First-principles data

formula	symmetry	lab value	functional	result
KBi2(311) surface	Fd-3m	-	r2SCAN+rVV10	vacuum work function 3.32 eV
Ti2VO4	Fdd2	-	r2SCAN+U	ρ_calc 4.71 g/cm3; formation energy with respect to competing phases 49 meV atom⁻¹
GeSiTe3	P2_1/c	-	r2SCAN+rVV10	ρ_calc 5.18 g/cm3; formation energy with respect to competing phases 117 meV atom⁻¹; cohesive energy 3.22 eV/atom
ScIn2Se4	R-3m	-	phonons alone in r2SCAN, at 300 K	electron MFP at 300 K (r²SCAN, incl. SOC correction if any) 1.3 nm; ρph(300 K) from r2SCAN with any SOC correction 313.35 μΩ cm
Fe3CrV4O16	P2/m	-	a learned potential, harmonic, on a structure that the potential relaxed and DFT didn't	MLIP-predicted lowest ω_opt(Γ) (< 0 if imaginary) 101 cm-1; highest Γ-point phonon frequency without LO-TO splitting (machine-learning potential) 990 cm-1; lowest vibrational wavenumber among modes that double the unit cell (machine-learned force field, negative when imaginary) 67 cm-1; imaginary soft-mode frequency from an ML potential (most negative value, 0 if none) 0 cm-1; phonon ω_max (MLIP) 997 cm-1; mean phonon frequency ⟨ω⟩ (MLIP) 411 cm-1
MnSn2O6(100) surface	P4_2/mnm	-	r2SCAN+U	surface energy γ 1.38 J/m²
Fe3Ir5	Cmmm	-	r²SCAN	total magnetic moment per atom 0.00 μB/atom
zircon-type yttrium orthovanadate	-	volume 13.28 Å³/atom (diffraction)	r²SCAN	volume 13.3 Å³/atom